Simulation summary

calcium silver arsenide CaAg2As2 [P-3m1] by r²SCAN → ρ_calc 6.078 g/cm^3, average nearest-neighbour interatomic distance 2.702 Å, a-axis lattice constant 4.415 Å, unit-cell parameter c 6.565 Å, mean Ag-site bond distance (CN = 4) 2.628 Å
In5P3Sb2 [R3m] by MS0 → ΔEf -0.14 eV/atom
magnesium mercury zinc telluride MgHg2Zn3Te6 [P3m1], -1.2% strain applied along the [0001] axis by GGA-PBEsol → lowest optical-branch frequency at the BZ center (negative for an imaginary mode) 16.14 cm-1
PNbO4 [Cmcm] by EV93 → directional harmonic mean hole mass ⟨1/mh*⟩⁻¹ 1.717 m₀
Ba-Pt-Cd compound BaPt4Cd [F-43m] by r2SCAN-L → mean atomic volume 20.1 Å³/atom
Mg2V2O7 (magnesium pyrovanadate) [P-1], +0.8% strain applied along the [100] axis by GGA-PBEsol → mean atomic volume 12.1 Å³/atom; vs expt.: unstrained Mg2V2O7 (P-1): volume 12.13 Å³/atom (diffraction)
KHCl2 [I4/mcm] by r2SCAN-L → ΔEf -1.40 eV/atom
AgNiTe2 [R-3m] by r²SCAN → ρ0λ within the basal plane 9.885 10⁻¹⁶ Ω m², bulk resistivity × MFP, c direction 15.06 10⁻¹⁶ Ω m²